First-principles data

Q: What does r²SCAN give for monoclinic WNiO4?
A: The maximum site-projected spin moment is 1.665 μB.
In the lab, it shows an ordered moment of 2.25 μB (single crystal, for Ni, single-crystal neutron diffraction).

Task: estimate the PET-OMat-S (machine-learned potential) result for tetragonal Ag2PdY3 (space group P4/mmm).
Answer: bulk elastic modulus 69 GPa

Task: estimate the PBEsol result for monoclinic K2Na4I5Cl (space group C2/m).
Answer: electron band mass 0.30 m₀

Q: What does HSE06 give for tetragonal Ni2ZrSi2 (space group I4/mmm) (-2% biaxial strain in the (100) plane)?
A: The calculated band-gap energy is 0.00 eV.

Task: estimate the SevenNet-0 (machine-learned potential) result for rhombohedral Pb4Hg3S3Se4 (space group R3m).
Answer: ΔHf -0.30 eV per atom

Q: What does r²SCAN give for orthorhombic Pb4Sn3Si3 (space group Imm2)?
A: The calculated band-gap energy is 0.00 eV.

Q: What does rVV10 give for trigonal GeBi2Sb2Te7 (space group P-3m1)?
A: The single-crystal elastic constant C33 is 47.31 GPa, the single-crystal elastic constant C44 is 29.07 GPa and the νH is 0.244.

Q: What does PBEsol give for PdNi4Cu4In3 (space group P3m1) (at 6 GPa)?
A: The mean density of states in a window of roughly ±0.4 eV centred on EF is 0.512 states/eV per atom.

Task: estimate the PET-OMat-S (machine-learned potential) result for tetragonal Al8Ag2Ni3Rh3 (space group P4/mmm).
Answer: G_VRH 55.99 GPa, Young's modulus (Voigt–Reuss–Hill average) 149.2 GPa, single-crystal elastic constant C11 249.4 GPa, single-crystal elastic constant C12 67.18 GPa, single-crystal elastic constant C13 134.0 GPa and single-crystal elastic constant C33 168.7 GPa

Q: What does PBEsol give for tetragonal Al4Mn2Sc (space group I4/mmm)?
A: The mean density of states in a window of roughly ±0.2 eV centred on EF is 0.532 states/eV per atom, the spin polarisation in the vicinity of the Fermi level is -2.88 %, the G_VRH is 76.21 GPa, the Young's modulus (Voigt–Reuss–Hill average) is 187.7 GPa, the single-crystal elastic constant C11 is 198.9 GPa and the single-crystal elastic constant C12 is 110.3 GPa.

Task: estimate the TM result for trigonal Pb7Nb10 (space group P-31m).
Answer: mean density of states in a window of roughly ±0.4 eV centred on EF 0.649 states/eV per atom

Q: What does PBEsol give for trigonal Sn6CO2 (space group P-31m)?
A: The volume per atom is 19.8 Å³/atom.